Calculated properties

According to PET-MAD-S 1.6 (machine-learned potential), SnSi₂Ge₃ [P3m1] has a formation energy of 0.07 eV atom⁻¹. At the PBEsol level, CuIn₄AuSn₄ [C2] shows a cell volume per atom of 23.6 A^3/atom. According to AM05, CdZn₃S₂Te₂ [Cmm2] has a cell volume per atom of 25.0 A^3/atom. At the PBEsol level, Sc₅FeN₆ [P3̄m1] (remark: doubtful) shows a magnetic moment per atom of 0.00 μB per atom. According to RPBE, Cd₂Co₃Ni₃C₂ [P4̄m2] has a cell volume per atom of 11.6 A^3/atom. At the SevenNet-l3i5 (machine-learned potential) level, SrCaZn4Bi4 [P2/m] shows a minimum optical phonon frequency ω_min at the Γ point (imaginary modes negative) of 23.88 cm⁻¹. At the PBE level, CuTaO₃ [R3̄c] shows a formation energy of -2.00 eV atom⁻¹. At the PBE level, Sc₅AlN₆ [P31m] (lattice parameters set to Ga₅AlN₆ values) (remark: without LO-TO splitting) shows a top zone-centre optical mode of 798 cm⁻¹. According to RPBE, MnRhNiSn [F-43m] has a mean density of states in a window of roughly ±0.2 eV centred on EF of 0.795 states/eV per atom, a mean carrier speed at the Fermi energy of 3.981 10⁵ m/s, a spin polarisation near the Fermi level of -35.32 % and a max. atomic spin moment ms of 3.951 Bohr magnetons. At the PET-MAD-S 1.6 (machine-learned potential) level, HfSSe [R3m] (-1% [11̄00] uniaxial strain) shows a strain energy per atom of 0.659 meV per atom and a uniaxial stress (+ tensile, − compressive) of -0.815 GPa. At the rSCAN level, InVC₂ [R3m] (biaxially strained by +4.5% in the (112̄0) plane) shows a theoretical band gap Eg of 0.44 eV. At the HSE06@PBE level, KNaH₂Te₂ [Pm] (+2.4% [010] uniaxial strain) shows a theoretical minimum direct band gap of 2.872 eV. According to PET-MAD-S 1.6 (machine-learned potential), RbPbI₃ [Cmcm] (remark: without LO-TO splitting) has a top zone-centre optical mode of 109 cm⁻¹. At the GW (G0W0@PBE) level, ZrSnS₄ [P3m1] shows a theoretical band gap Eg of 1.89 eV. According to bond-order (force field), ordered CdSe₀.₂Te₀.₈ [R3m] (remark: without LO-TO splitting) has a top zone-centre optical mode of 208 cm⁻¹. At the PET-OMAD-S (machine-learned potential) level, GeSi4C5 [P3m1] shows an elastic constant C44 of 143.7 GPa. At the SevenNet-0 (machine-learned potential) level, Ga2Al3P3As2 [Cm] shows a Voigt–Reuss–Hill shear modulus of 33.27 GPa and a Young's modulus E in the Hill approximation of 87.47 GPa. At the PBEsol level, YAl₄N₅ [C2/m] shows an electron effective mass m* of 0.49 m_0. At the revPBE level, ZrPtSi [F4̄3m] shows a theoretical band gap Eg of 1.35 eV. According to PBE+D3(BJ), 4H-CdI₂ [P6₃mc] has a cell volume per atom of 35.4 A^3/atom. When CdI2 (P3m1) is measured, the volume is 35.47 Å³/atom (diffraction). According to PET-OMat-S (machine-learned potential), TiNbSi₄ [F222] has a cell volume per atom of 14.5 A^3/atom. At the PET-OMat-S (machine-learned potential) level, C40 MoSi₂ (biaxially strained by +3% in the (0001) plane, cell otherwise fixed) (remark: without LO-TO splitting) shows a top zone-centre optical mode of 390 cm⁻¹. In experiments on unstrained MoSi2 (I4/mmm), the highest zone-centre phonon is 440 cm⁻¹ (Raman scattering). According to rev-vdW-DF2, 1T-TiSSe has a mean density of states in a window of roughly ±0.2 eV centred on EF of 0.235 states/eV per atom, a mean carrier speed at the Fermi energy of 3.502 10⁵ m/s, a Voigt–Reuss–Hill shear modulus of 27.08 GPa, a Young's modulus E in the Hill approximation of 65.78 GPa, an elastic constant C11 of 121.2 GPa and an elastic constant C12 of 26.54 GPa. According to PBEsol, Ge₂N₂O [Cmc2₁] has a first-shell O bond distance (max.) of 1.782 angstrom.